compound & symmetry & case & experiment & method & result \\
\hline
MgCu2S2 & P-3m1 & - & - & HSE06 & a 3.800 Å; unit-cell parameter c 6.269 Å; density 4.566 g cm⁻³; mean nearest-neighbor separation 2.438 Å \\
2H-tungsten(IV) selenide & P6$_{3}$/mmc & - & a = 3.3 Å, density = 9.2 g/cm³ & r2SCAN+rVV10 & a 3.300 Å; unit-cell parameter c 13.15 Å; density 9.155 g cm⁻³; mean nearest-neighbor separation 2.530 Å; average distance between Se and its 3 nearest neighbours 2.530 Å \\
2H-tantalum(IV) selenide & P6$_{3}$/mmc & - & a = 3.437, c = 12.8 Å (powder XRD), density = 8.669 g/cm³ (2H) & r2SCAN+D3(BJ) & a 3.447 Å; unit-cell parameter c 12.97 Å; density 8.428 g cm⁻³; mean nearest-neighbor separation 2.591 Å; minimum first-shell coordination distance d$_{min}$ of Se 2.591 Å; maximum distance from Se to its first-shell neighbors 2.591 Å \\
Zn$_{2}$SnPbSb$_{4}$ & I$\bar{4}$ & - & - & r²SCAN & a 6.350 Å; unit-cell parameter c 12.80 Å; density 6.071 g cm⁻³; mean nearest-neighbor separation 2.702 Å; minimum first-shell coordination distance d$_{min}$ of Pb 2.916 Å; maximum distance from Pb to its first-shell neighbors 2.916 Å \\
ordered Si$_{1.5}$Ge$_{0.5}$C$_{3}$ & Cm & - & - & HSE06 & a 15.62 Å; lattice parameter b 3.027 Å; unit-cell parameter c 4.410 Å; density 3.798 g cm⁻³; mean nearest-neighbor separation 1.731 Å; lattice angle β of the conventional cell 106.3 deg \\
MgCd$_{2}$S$_{3}$ & P3m1 & (0001) biaxial strain, ε = -2% & - & r²SCAN & a 4.036 Å; unit-cell parameter c 20.39 Å; density 3.987 g cm⁻³; mean nearest-neighbor separation 2.487 Å; minimum first-shell coordination distance d$_{min}$ of S 2.445 Å; maximum distance from S to its first-shell neighbors 2.538 Å \\
germanium(II) selenide & R$\bar{3}$m & - & GeSe (orthorhombic, Pnma): density = 5.6 g/cm³ (298 K) & r2SCAN+rVV10 & a 3.758 Å; unit-cell parameter c 23.30 Å; density 5.301 g cm⁻³; mean nearest-neighbor separation 2.547 Å; average distance between Se and its 3 nearest neighbours 2.547 Å \\
LaCuAl$_{3}$ & I4mm & - & - & r²SCAN & a 4.291 Å; unit-cell parameter c 10.64 Å; density 4.803 g cm⁻³; mean nearest-neighbor separation 2.599 Å; minimum first-shell coordination distance d$_{min}$ of La 3.193 Å; maximum distance from La to its first-shell neighbors 3.420 Å \\